First-principles data

Within r²SCAN, GaCu3O6 (C2/m) is found to have a calculated energy band gap of 0.17 eV.

Al2Zn3Ni8Sc3 (Pm-3m) was studied in r²SCAN, where its calculated energy band gap equals 0.00 eV.

WFrCl7 (P63/mmc) was studied in r²SCAN, where its calculated energy band gap equals 0.16 eV.

OsYO4 (Pc) was studied in HSE, where its calculated energy band gap equals 2.14 eV.

PaInO4 (P21212) was studied in r²SCAN, where its calculated energy band gap equals 3.48 eV.

orthorhombic strontium hafnate (Pnma) was studied in r²SCAN, where its calculated energy band gap equals 4.78 eV. In the lab, SrHfO3 (Pnma) shows a band gap of 6.1 eV (film, spectroscopic ellipsometry).

CaLi2B6Te2 (Aea2) was studied in HSE, where its calculated energy band gap equals 0.48 eV.

HfNiBi2O6 (R3) was studied in r²SCAN+U+rVV10, where its calculated energy band gap equals 3.22 eV.

Within r²SCAN, CaCuMgVSe4 (P1) is found to have a calculated energy band gap of 0.00 eV.

Within r²SCAN, SnAl2Si2 (Pmm2) is found to have a calculated energy band gap of 0.00 eV.

Pb2S (P4/nmm) was studied in r²SCAN+rVV10, where its calculated energy band gap equals 0.00 eV.

Within r²SCAN+rVV10, Cu2Se3 (P3m1) is found to have a calculated energy band gap of 0.00 eV.

Within r²SCAN, Co2AsP (P21/m) is found to have a calculated energy band gap of 0.00 eV.

Within r²SCAN, IrIn2O5 (C2/m) is found to have a calculated energy band gap of 0.44 eV.

TiO(SO3) (I-4) was studied in r²SCAN+U+rVV10, where its calculated energy band gap equals 2.70 eV.

Within r²SCAN+rVV10, In3ScSe6 (R-3m) is found to have a calculated energy band gap of 0.00 eV.

CdPt4Th5 (Pmmm) was studied in HSE, where its calculated energy band gap equals 0.00 eV.

Within r²SCAN, BaSnMoO6 (P42/mmc) is found to have a calculated energy band gap of 2.29 eV.

NiCsO2 (C2/c) was studied in r²SCAN, where its calculated energy band gap equals 1.08 eV.

Within HSEsol, Bi2Au3Cs3 (R-3m) is found to have a calculated energy band gap of 1.51 eV.

Zr8O10N2Se3 (R-3m) was studied in HSE, where its calculated energy band gap equals 0.67 eV.

Within r²SCAN, Sn7GaV14Nb10H2 (Cmmm) is found to have a calculated energy band gap of 0.00 eV.

Within HSE06 with spin-orbit coupling, BiAcOTeS (P4/nmm) is found to have a calculated energy band gap of 0.25 eV.

Within HSE, V13BaO18 (R-3) is found to have a calculated energy band gap of 1.67 eV.

Within GGA-PBEsol, ordered W0.5Mo0.5O3 (Fm-3m) is found to have a calculated energy band gap of 0.20 eV.

Within r²SCAN+U, Ti2GeTc3O12 (I41md) is found to have a calculated energy band gap of 0.69 eV.

Within HSE, Li2AgSiO4 (Pc) is found to have a calculated energy band gap of 1.40 eV.

Within r²SCAN, Ti2AlAgO6 (C2/m) is found to have a calculated energy band gap of 2.73 eV.

Tl6IrO12 (R-3) was studied in HSE, where its calculated energy band gap equals 0.74 eV.

Within DD-RSH-CAM with spin-orbit coupling, Ba2Sr3(BO3)3Cl (Pnma) is found to have a calculated energy band gap of 7.52 eV.

Ga2Fe2Te5 (C2) was studied in r²SCAN+rVV10, where its calculated energy band gap equals 0.17 eV.

Within DD-r²SCANH with spin-orbit coupling, CaPbO3 (Pnma) is found to have a calculated energy band gap of 2.17 eV.